Calculated properties

Crystal	Space group	Functional	Result	experiment
IrSe2	Pa-3, #205	DFT-PBE	computed band gap 0.00 eV	IrSe2 (orthorhombic, Pnma): optical gap = 1.0 eV (polycrystal, p-type, approximate value)
BaAg2SnS4	I222	DD-r2SCANH with spin-orbit coupling	computed band gap 1.86 eV	optical gap = 1.77 eV (at room temperature, by diffuse reflectance, on a polycrystalline sample)
InTaO3	R-3	DFT-r2SCAN	computed least direct gap 1.98 eV	-
S8O	Cmc21, #36	r2SCAN+D4	formation energy -0.11 eV/atom	-
AuPS4	P-1, #2	optB86b-vdW	volume 25.3 Å³/atom	volume = 26.50 Å³/atom (diffraction)
1T-TiTe2	P-3m1, #164	r2SCAN+D4	magnetic moment 0.00 μB/atom	-
GdRbSe2	R-3m, #166	DFT-r2SCAN	formation energy -2.00 eV/atom	-
TcFeO3	P-1, #2	r2SCAN+U	density 6.16 g/cm³	-
Hf3Ge2O10	P-1, #2	DFT-PBE	volume 11.3 Å³/atom	-
FeNiO2F	Pnma, #62	r2SCAN+rVV10	volume 10.4 Å³/atom	-
HfMgN2	R-3m, #166	DFT-PBE	volume 11.4 Å³/atom	-
Ca3Li2	I4/mmm, #139	DFT-r2SCAN	formation energy 0.08 eV/atom	-
RhBaO3	Cmcm, #63	DFT-r2SCAN	formation energy -1.75 eV/atom	-
RbBF4	I41/amd, #141	DFT-r2SCAN	volume 14.8 Å³/atom	RbBF4 (Pnma): volume = 15.61 Å³/atom (diffraction)
K4Cu5O10	Fmmm	DFT-r2SCAN	volume 15.6 Å³/atom	-
Bi2GdO4Br	P4/mmm, #123	r2SCAN+rVV10	density 8.60 g/cm³; energy above competing phases -90 meV/atom; cohesive energy 4.98 eV/atom	-